Simulation summary

Ge1 S1 Se9 Sn4 (space group Cm, no. 8) / DFT (LDA) (remark: doubtful: the gap is so narrow that the bands may be inverted) / directionally averaged hole effective mass (harmonic mean) 0.383 m0
Cd2 Mg1 S6 Zn3 (space group P31m, no. 157), (101̄0) surface, 11.7 Å film / DFT-r2SCAN / computed VBM–CBM gap 2.8 eV
Fe (space group P6/mmm, no. 191) / DFT-PBEsol (remark: doubtful) / mean atomic volume 10 Å3/atom; vs lab value: Fe (Im-3m): volume = 11.64 Å³/atom (10 K, diffraction)
CuFe2S3 (space group Pnma), (010) surface, 14.4 Å film / DFT-PBEsol / computed VBM–CBM gap 0.0 eV
CaScAsO (space group Pmma), S substituting for O, 1 in 8 / mBEEF (remark: doubtful: it includes the strain energy of another functional's geometry) / substitution energy E_sub 3.7 eV
Ti4CrN5 (space group I4/mmm) / DFT-PBEsol (remark: not the ground state) / E_form -1.7 eV/atom
Ga1 Ir1 O6 Sr2 (space group C2/m, no. 12), neutral vacant Sr site, 30-atom cell / DFT-r2SCAN (remark: doubtful) / mean outward displacement of first-shell atoms from the defect site 0.070 angstrom / maximum displacement of a host atom from its unrelaxed position 0.167 angstrom
Cd2 Mg1 O4 Zn1 (space group C2/m, no. 12) / DFT-PBEsol / mean atomic volume 11 Å3/atom
C2 Ge1 Sn1 (space group Amm2, no. 38) / DFT-PBEsol (remark: doubtful: it relaxed to a cell whose proportions differ from the given one's by over 8%) / mixing energy relative to GeC and SnC in the Cmmm structure 40.52 meV/atom
Cu1 Mg1 Ni1 Sc1 (space group F4̄3m, no. 216) / DFT-r2SCAN / cell parameter a 6.257 angstrom
CsRbPtC2 (space group P3m1), (11-20) surface, 5.5 Å film / DFT (LDA) / CBM depth below vacuum 0.7 eV
K1 Li2 Sb2 Sc1 (space group C2/m, no. 12) / MS1 (remark: doubtful) / CBM effective mass 0.83 m0
As1 C2 Ge1 Zr4, film, in (112̄0) orientation,, about 8 Å thick, with Sc for the outermost Zr / DFT-HSE06 / computed VBM–CBM gap 0.0 eV
Mg2Hg4S2Te3Se (space group P1) / PET-OMat-S+D3(BJ) (machine-learned potential) / Hill-averaged shear modulus G_H 13.18 GPa / isotropic Young's modulus in the Voigt–Reuss–Hill (VRH) scheme 35.97 GPa / maximum zone-centre phonon frequency ω_max of the modelled cell 352.2 cm-1 / mixing energy relative to MgHg₂STe₂ and MgHg₂SSe₂ in the Cm structure -4.280 meV/atom / ν (Hill average) 0.364 / speed of sound (longitudinal, polycrystalline) 3.104 km s⁻¹
Ti6N2O (space group P-31m), (10-10) surface, 17.8 Å film / DFT-r2SCAN / DOS within ~0.2 eV of E_F 0.658 states/eV per atom
Ag2 La1 Sn2 (space group I4/mmm, no. 139), (100) surface, 4.5 Å film / DFT-r2SCAN / surface energy per unit area 1.0 J/m²
As3 B4 P1 (space group P4̄3m, no. 215) / DFT-HSE06 / onset of the high-absorption region (α ≥ 10/μm) 4.223 eV / reflectance (589 nm) 24.71 % / RI at 589 nm 2.977 / optical constant k at λ = 589 nm 0.003 / RI at 193 nm 5.158 / optical constant k at λ = 193 nm 2.136
Ba2 La2 O12 W2 Zn1 (space group R3̄, no. 148), neutral interstitial La, 38-atom cell, from the pure elements / DFT-r2SCAN / E_f 2.5 eV
Ca1 O6 Ru1 Sr2 (space group P2₁/c, no. 14), Ir at the Ru position, 1 in 4 / DFT (LDA) (remark: doubtful: it includes the strain energy of another functional's geometry) / substitution energy E_sub 0.6 eV
L12 Ni₃Al, Au at the Al position, 1 in 8 / MN15-L (remark: doubtful) / M_tot per cell 8.599 μ_B
Al6 Sc1 Ti1 (space group P4/mmm, no. 123), Cd at the Al position (next to 8 Al, 2 Sc and 2 Ti), 1 in 24 / r2SCAN+SOC (remark: doubtful: it includes the strain energy of another functional's geometry) / substitution energy E_sub 0.5 eV
Ga3 N5 Sr3 (space group P1̄, no. 2), neutral vacant Sr site (site 3 of 3), 44-atom cell, from the pure elements / DFT-PBEsol (remark: doubtful) / E_f 5.0 eV
AgZn2GaO4 (space group I-42m), neutral Ga-on-Ag antisite, 32-atom cell / DFT-HSE06 / computed largest spacing between adjacent energy levels near the Fermi level 0.788 eV / computed electronic gap between occupied and empty levels 0.000 eV
Cu4 Pd3 (space group R3̄, no. 148), Zn at the Cu position (next to 8 Cu), 1 in 16 / GAM (remark: doubtful) / DOS within ~0.4 eV of E_F 0.371 states/eV per atom